formula & space group & case & functional & remark & volume [Å³/atom] & expt. \\
\hline
NiPtCo & P3m1, trigonal & - & PET-OMat-S (machine-learned potential) & - & 12.8 & - \\
ordered MoS$_{1.5}$Se$_{0.5}$ & P3m1, trigonal & - & GFN1-xTB (tight binding) & doubtful: it relaxed to a cell whose proportions differ from the given one's by over 8% & 18.4 & - \\
CrRbCs$_2$F$_7$ & Cmmm, orthorhombic & - & PBE+U & - & 20.4 & - \\
AgRbF$_3$ & Pm$\bar{3}$m, cubic & initialized in the I4/mcm phase & DFT (LDA) & - & 15.4 & AgRbF3 (I4/mcm): volume 16.94 Å³/atom (diffraction) \\
FeNi & R$\bar{3}$m, rhombohedral & - & PET-OMat-S (machine-learned potential) & - & 11.2 & FeNi (P4/mmm): volume 11.49 Å³/atom (diffraction) \\
ordered Mg$_{0.25}$Cd$_{0.5}$Zn$_{0.25}$S & P3m1, trigonal & (0001) biaxial strain, ε = +1.5% & DFT-PBEsol & - & 23.2 & - \\
hexagonal close-packed Mo & - & - & PET-OMat-S (machine-learned potential) & - & 16.1 & Mo (Im-3m): volume 15.57 Å³/atom (diffraction) \\
Ba$_3$Ga$_3$Si$_2$VO$_{14}$ & P321, trigonal & - & SevenNet-0 (machine-learned potential) & - & 14.3 & - \\
delta2-MoN & - & - & vdW-DF-cx & - & 9.9 & MoN (P63mc): volume 10.01 Å³/atom (diffraction) \\
Li$_6$AsPO$_8$ & P23, cubic & - & DFT-r2SCAN & - & 9.8 & - \\
MAX-phase V$_2$CGe & - & - & DFT-PBEsol & - & 11.6 & - \\
CdCl$_2$ & R$\bar{3}$m, rhombohedral & - & MACE-MPA-0+D3(BJ) (machine-learned potential) & - & 24.7 & volume 24.94 Å³/atom (diffraction) \\
MnFePtNi5 & Immm & +1% uniaxial strain along [001] & SevenNet-0 (machine-learned potential) & - & 11.9 & - \\
Ba$_4$As$_3$ & I$\bar{4}$3d, cubic & - & DFT-PBEsol & - & 33.9 & - \\
Ni3Fe & Pmmn & +3% biaxial strain in the (001) plane & EAM (force field) & - & 11.0 & unstrained Ni3Fe (Pm-3m): volume 11.14 Å³/atom (diffraction) \\
SnSSe & C2 & C2 order & PBE+D3 & doubtful: it relaxed to a cell whose proportions differ from the given one's by over 8% & 29.6 & - \\